Calculated properties

zinc-blende ZnS (+3% (001) biaxial strain) was studied in optB88-vdW, where its cell volume per atom equals 20.5 A^3/atom. In the lab, unstrained ZnS (F-43m) shows a volume of 19.84 Å³/atom (diffraction).
L10 AuCu (P4/mmm) (+1% (001) biaxial strain) was studied in DFT (PBEsol), where its calculated band gap Eg equals 0.00 eV.